r2SCAN gives orthorhombic SrHfS3 in Cmcm, No. 63 a formation enthalpy of -2.07 eV atom⁻¹.
PET-OMat-S (machine-learned potential) gives Lu2SiSe in R-3m a Voigt–Reuss–Hill shear modulus of 43.43 GPa, a Hill Young's modulus E_H of 107.6 GPa, a C11 of 113.8 GPa, a C12 of 40.72 GPa, a C13 of 44.95 GPa and a C33 of 131.3 GPa.
LDA predicts that monoclinic Bi5SnS5 in C2/m, No. 12 has a calculated energy gap of 0.00 eV.
HSE06 predicts that orthorhombic CsRbSrH4 in Cmcm, No. 63 (on the lattice of CsRbCaH4) has a calculated direct band gap of 3.779 eV.
rVV10 predicts that monoclinic MoSeTe in C2/m, No. 12 has a D_calc of 6.917 g cm⁻³, an average nearest-neighbor distance of 2.654 angstrom, a unit-cell parameter a of 15.04 angstrom, a unit cell dimension b of 3.444 angstrom, a length of lattice vector c of 5.960 angstrom and an angle between the a and c axes of the conventional cell of 109.7 °.
r2SCAN gives monoclinic Zn2MoO4 in C2/c, No. 15 (+1.2% uniaxial strain along [010]) a d_max from Mo to its first coordination shell of 1.881 angstrom and an average lateral strain of -0.215 %.
r2SCAN predicts that rhombohedral Sr2CoGe in R3m, No. 160 (-1% uniaxial strain along [0001]) has a calculated energy gap of 0.00 eV.
r2SCAN gives tetragonal Na2PbSiSe4 in I-42m, No. 121 a calculated direct band gap of 1.785 eV.
HISS predicts that orthorhombic Eu2MgZnAl6 in C222, No. 21 (+1.5% biaxial strain in the (100) plane) has a calculated energy gap of 0.00 eV.
PBEsol predicts that α-Sr2VO4 in I4/mmm (-1.5% biaxial strain in the (100) plane) has an atomic volume of 12.6 A^3/atom. Experiment gives unstrained Sr2VO4 (I4/mmm) a volume of 13.22 Å³/atom (diffraction).
PBEsol gives cubic LiTiRhGe in F-43m, No. 216 (on the lattice of LiHfRhGe) a ν_H of 0.259, a longitudinal acoustic velocity (polycrystalline average) of 5.213 km/s, an isotropic aggregate V_S of 2.974 km/s and an elastic Debye temperature θ_D of 402.1 K.
PBEsol predicts that tetragonal Rb3TcO4 in I-42m, No. 121 (-2% uniaxial strain along [100]) has an E(ε) − E(0) of 1.277 meV atom⁻¹ and a σ (uniaxial, tension positive) of -0.954 GPa.
SevenNet-l3i5 (machine-learned potential) predicts that tetragonal BaMg2LaCu in P4/mmm, No. 123 has an atomic volume of 30.1 A^3/atom.
HLE17 gives ZrMnRh2 in P4/mmm a net magnetization of 0.00 μB per atom.
LDA+U+SOC predicts that rhombohedral Mn3WO6 in R-3, No. 148 (-1% uniaxial strain along [11-20]) (remark: not the ground state) has a largest local magnetic moment (spin contribution) of 4.555 μ_B and a maximum absolute local orbital moment of 0.019 μ_B. As measured, unstrained Mn3WO6 (Ni3TeO6-type, R3) has an ordered moment of 4.4 μB (for Mn, 5 K, neutron powder diffraction).
r2SCAN gives tetragonal MgCd6ZnS8 in P-42m, No. 111 (at 1 GPa) an atomic volume of 23.9 A^3/atom.
TASK gives tetragonal Be2SnGeSb4 in I-4, No. 82 a calculated direct band gap of 0.824 eV.
r2SCAN gives tetragonal BeHg2ZnTe4 in P-4m2, No. 115 a C13 of 38.29 GPa, a C33 of 66.86 GPa, a C44 of 26.63 GPa, a ν_H of 0.311, a longitudinal acoustic velocity (polycrystalline average) of 3.298 km/s and an isotropic aggregate V_S of 1.726 km/s.
r2SCAN gives monoclinic NiNa2CuO4 in P2/m, No. 10 a D_calc of 4.821 g cm⁻³, an average nearest-neighbor distance of 2.038 angstrom, a unit-cell parameter a of 5.001 angstrom, a unit cell dimension b of 2.964 angstrom, a length of lattice vector c of 5.399 angstrom and an angle between the a and c axes of the conventional cell of 91.66 °.
HSE06 gives Mg2Sc3MnS8 in R-3m (at 2 GPa) a calculated energy gap of 0.00 eV.
r2SCAN predicts that rhombohedral LiBrI6 in R-3m, No. 166 has a hole effective mass (harmonic mean over directions) of 1.675 m_0.
PBEsol gives orthorhombic Nb3VO8F4 in Pmm2, No. 25 a calculated energy gap of 1.71 eV.
HSE12 predicts that Ge3SeTe2 in Pmmn has a calculated energy gap of 0.74 eV.
r2SCAN gives rhombohedral ordered Si0.2Ge0.8 in R-3m, No. 166 (at 3 GPa) an effective mass of electrons of 0.28 m_0.
AM05+U gives half-Heusler LuNiSb a bulk modulus of 107 GPa.
rVV10 predicts that tetragonal Sr2Pt4AgSb3 in P-4m2, No. 115 (remark: doubtful) has a density of states within about 0.2 eV of the Fermi energy of 0.396 states/eV per atom.
TASK predicts that monoclinic PbTiAs2O8 in C2/m, No. 12 has a median energy of optical transitions of 8.441 eV.
PBEsol+DMFT predicts that monoclinic CrRu2Ir6 in C2/m, No. 12 (+0.8% biaxial strain in the (001) plane) has a calculated energy gap of 0.00 eV.
PBEsol predicts that orthorhombic Gd3Pb7 in Cmmm, No. 65 (remark: without LO-TO splitting) has a highest-frequency Γ mode without LO–TO splitting of 119 cm-1.
WC gives tetragonal CoPt2Fe in P4/mmm, No. 123 (remark: doubtful) a magnetocrystalline anisotropy energy (MAE, easy axis positive) of 0.857 meV atom⁻¹ and a MCA energy density (+ easy axis, − easy plane) of 10.30 MJ/m³.
PBEsol gives rhombohedral Zr4VO3N2 in R-3m, No. 166 (remark: doubtful) an electron spin polarization in an energy window around E_F of -10.46 % and a largest local magnetic moment (spin contribution) of 1.894 μ_B.
PBEsol predicts that Nb7Ge in I4/mmm (+3% uniaxial strain along [110]) has a density of states within about 0.2 eV of the Fermi energy of 1.092 states/eV per atom, an E(ε) − E(0) of 5.648 meV atom⁻¹ and a σ (uniaxial, tension positive) of 3.586 GPa.